K2Sn2O3 (R-3m): theory against experiment

### Lattice constant a
| source | value | notes |
|---|---|---|
| DFT-LDA | 5.924 Å | calculated |
| lab | 6.001 Å | rhombohedral, X-ray diffraction |

### Density
| source | value | notes |
|---|---|---|
| DFT-LDA | 4.337 g/cm³ | calculated |
| HSE06+D3 | 4.27 g/cm³ | calculated |
| lab | 3.98 g/cm³ | rhombohedral |

### Volume
| source | value | notes |
|---|---|---|
| GGA-PBEsol | 21.27 Å³/atom | calculated |
| HSE06+D3 | 20.19 Å³/atom | calculated |
| DFT-LDA | 19.89 Å³/atom | calculated |
| lab | 21.28 Å³/atom | diffraction |

### Lattice constant c
| source | value | notes |
|---|---|---|
| DFT-LDA | 13.74 Å | calculated |
| lab | 14.327 Å | single crystal, single-crystal X-ray diffraction |